First-principles data

Within LAK, Cd2CaAs2 (#164) is found to have an average volume per atom of 25.4 Å3/atom. Experimentally, it has a volume of 23.99 Å³/atom (diffraction). Within PBEsol, FeMnGe (#194) (-0.5% biaxial strain parallel to (0001)) is found to have a unit-cell edge length a of 4.022 Å, a c-axis lattice parameter of 4.964 Å, a ρ_calc of 8.757 g/cm³, a ⟨dNN⟩ of 2.376 Å, a shortest Fe–neighbor distance in the first coordination shell of 2.322 Å and a longest Fe bond length in the first coordination shell of 2.633 Å. Experimentally, unstrained FeMnGe (Ni2In type, P63/mmc) has a = 4.104, c = 5.224 Å. Within HSE06@PBE, ice VIII (H2O) (#141) (+0.5% biaxial strain parallel to (001)) is found to have a computed energy band gap of 7.25 eV. Experiment gives unstrained H2O (ice, P63/mmc) an optical gap of 7.4 eV (ultraviolet absorption edge). Within rev-vdW-DF2, Ge2SSe (#11) is found to have a unit-cell edge length a of 4.359 Å, a b lattice parameter of 3.786 Å, a c-axis lattice parameter of 10.74 Å, a ρ_calc of 4.801 g/cm³, a ⟨dNN⟩ of 2.495 Å and a lattice angle β of the conventional cell of 90.76 degrees. Within PBEsol, Nb2YLaO8 (#5) (strained +6.75% in shear between [100] and [010]) (remark: doubtful) is found to have an electron effective mass m* of 1.30 m₀. Within PBE, orthorhombic NiGe (+0.8% biaxial strain parallel to (001)) is found to have a N(E) within ~0.2 eV of EF of 0.284 states/eV per atom, an E_strain of 1.080 meV atom⁻¹ and an average of the two in-plane principal stresses (tension taken as positive) of 1.737 GPa. GaAlP2 (P3m1) was studied in MACE-MPA-0 (machine-learned potential), where its elastic tensor component C44 equals 36.88 GPa, its ν_VRH equals 0.286, its hardness (Vickers, empirical estimate) equals 6.594 GPa, its longitudinal acoustic velocity (polycrystalline average) equals 6.805 km/s, its polycrystalline transverse sound velocity equals 3.726 km/s and its elastic Debye temperature θD equals 448.8 K. Within PET-OMAD-S (machine-learned potential), Ta2SiGe (Pmm2) is found to have an E_form of -0.27 eV atom⁻¹. Within GLLB-SC, a sheet of In2ClBr (+3% biaxial strain in its plane) is found to have an electron effective mass m* of 0.37 m₀. Within SevenNet-l3i5 (machine-learned potential), In2AlGaMg2O8 (Pm) (+1% uniaxial strain along [001]) is found to have an average volume per atom of 11.9 Å3/atom. Pd3Ti2 (#63) (strained +1.2% in shear between [010] and [001]) was studied in PBE, where its computed energy band gap equals 0.00 eV. Within r2SCAN, ZnMgO2 (#156) is found to have a computed energy band gap of 2.29 eV. Experiment gives Mg0.5Zn0.5O (alloy) a band gap of 4.5 eV (film, metastable solid solution). Within PET-OMat-S (machine-learned potential), SnTiRu (#194) is found to have a lowest q = 0 optical phonon frequency ν_opt (minus sign if imaginary) of -85.99 cm-1. PbGeCSe (R3m) was studied in LDA (remark: doubtful: it includes the strain energy of another functional's geometry), where its E_form equals 0.38 eV atom⁻¹. Within MACE-MPA-0 (machine-learned potential), Al2AsP (#115) (-1.5% [110] uniaxial strain) is found to have an average volume per atom of 21.9 Å3/atom. Within r2SCAN, InCs2PBr6 (#123) (remark: doubtful) is found to have a N(E) within ~0.2 eV of EF of 0.151 states/eV per atom. Ni4Co3Cu3 (#99) was studied in MACE-MPA-0 (machine-learned potential), where its E_form equals 0.02 eV atom⁻¹. rutile ZnF2 (P42/mnm) (+2.4% biaxial strain in the (001) plane) was studied in PBE0@PBE, where its computed energy band gap equals 6.79 eV. In experiments on unstrained ZnF2 (P42/mnm), the band gap is 7.0 eV. Ge3Si3N8 (#5) (-0.8% biaxial strain parallel to (001)) was studied in PBEsol (remark: doubtful), where its hole effective mass (harmonic mean over directions) equals 1.431 m₀. wurtzite GaAs (+1.5% [0001] uniaxial strain, lateral dimensions fixed) was studied in r2SCAN, where its E_strain equals 2.546 meV atom⁻¹ and its uniaxial stress (+ tensile, − compressive) equals 2.371 GPa. MoWSn2S8 (#25) was studied in PBEsol, where its N(E) within ~0.4 eV of EF equals 0.327 states/eV per atom. Within HSE06@PBE, MoWPb2O8 (#82) (remark: doubtful: the step to a band edge, which was taken from another method's bands, may not hold here) is found to have a computed energy band gap of 4.33 eV. A sheet of Sn3V2O8 (+3.6% biaxial strain in its plane) was studied in PBEsol, where its EA equals 3.53 eV. Within PBE, CoNiGe2 (Pmc21) (+1.12% shear strain between [100] and [010]) is found to have a N(E) within ~0.2 eV of EF of 0.363 states/eV per atom, an E_strain of 0.433 meV atom⁻¹ and a tangential stress of 0.913 GPa. Within HSE06@PBE, LiCSe2 (#14) is found to have a computed energy band gap of 1.29 eV. Within PBEsol+D3(BJ), AgBiBr4 (P2/m) (at 1 GPa) is found to have an average volume per atom of 28.6 Å3/atom. Within PET-MAD-S 1.6 (machine-learned potential), AlScY6N8 (#10) (+1.5% [100] uniaxial strain) is found to have an E_strain of 2.069 meV atom⁻¹ and a uniaxial stress (+ tensile, − compressive) of 3.245 GPa. CrTi2ZrC4 (#12) (+1% biaxial strain parallel to (001)) was studied in PBEsol, where its longest Ti bond length in the first coordination shell equals 2.208 Å and its strain perpendicular to the (001) plane equals -0.578 %. GaAlO3 (Cm) (-1.5% uniaxial strain along [001]) was studied in PBEsol, where its longest Ga bond length in the first coordination shell equals 2.043 Å and its mean transverse normal strain equals 0.500 %. Within r2SCAN, In3NiPd (#156) is found to have a N(E) within ~0.2 eV of EF of 0.284 states/eV per atom. Within HSE03, Ga6PAs2Sb3 (#156) (remark: doubtful: the step to a band edge, which was taken from another method's bands, may not hold here) is found to have a computed energy band gap of 0.00 eV. Ga2AlIn3P6 (#157) (+2% biaxial strain parallel to (0001)) was studied in optB86b-vdW, where its electron effective mass m* equals 0.14 m₀.